{"compound": "Co4GePt4", "space_group": "I4/mmm", "method": "GGA-PBEsol", "longitudinal speed of sound in a polycrystal [km/s]": 4.781, "transverse speed of sound in a polycrystal [km/s]": 2.453, "elastic Debye temperature [K]": 348.0}
{"compound": "Br10CsP2Rb3", "space_group": "Pmm2", "system": "at a pressure of 1 GPa", "method": "GGA-PBEsol", "hole mass (harmonic mean over directions) [m_e]": 1.465}
{"compound": "MgO2Ta", "space_group": "C2/m", "method": "OFR2", "volume [Å³ per atom]": 9.9}
{"compound": "Hf4N4Nb", "space_group": "I4/m", "method": "GGA-PBEsol", "density of states within about 0.2 eV of the Fermi level [states/eV per atom]": 0.322}
{"compound": "W", "space_group": "Pm-3n", "system": "-1.5% uniaxial strain along [110]", "method": "GFN1-xTB (tight binding)", "volume [Å³ per atom]": 17.7, "experiment": "unstrained W (Pm-3n): volume 16.42 Å³/atom (diffraction)"}
{"compound": "GaLa2NiO6", "space_group": "C2/m", "system": "alternating spin-up and spin-down (110) planes", "method": "GGA-PBEsol", "net moment [μB per atom]": 0.00}
{"compound": "As3Ga2In3Sb2", "space_group": "Imm2", "system": "-1.5% [010] uniaxial strain", "method": "r²SCAN", "energy relative to the unstrained cell [meV/atom]": 1.646, "uniaxial stress, positive in tension [GPa]": -1.206}
{"compound": "MoO3", "space_group": "Cmcm", "method": "rVV10", "remark": "doubtful", "lattice constant b [Å]": 14.41}
{"compound": "Li2HgBr4", "space_group": "Ama2", "method": "mBEEF", "remark": "doubtful: it includes the strain energy of another functional's geometry", "energy of formation [eV per atom]": -1.28}
{"compound": "C18H14O2Se2", "space_group": "P-1", "system": "+1.5% biaxial strain in the (010) plane", "method": "r2SCAN+D3(BJ)", "remark": "doubtful", "mean electron mass [electron masses]": 1.28}
{"compound": "CInNbTi", "space_group": "P-3m1", "system": "with the lattice vectors of HfNbInC", "method": "GGA-PBEsol", "density of states within about 0.2 eV of the Fermi level [states/eV per atom]": 0.359, "shear modulus (Hill average) [GPa]": 86.09, "Young's modulus (Hill average) [GPa]": 202.2, "elastic constant C11 [GPa]": 237.3, "elastic constant C12 [GPa]": 43.73, "elastic constant C13 [GPa]": 44.63}
{"compound": "Ga4InP4Sb", "space_group": "Imm2", "system": "biaxially strained by -1% in the (001) plane", "method": "PET-MAD-S 1.6+D3(BJ) (machine-learned potential)", "volume [Å³ per atom]": 22.1}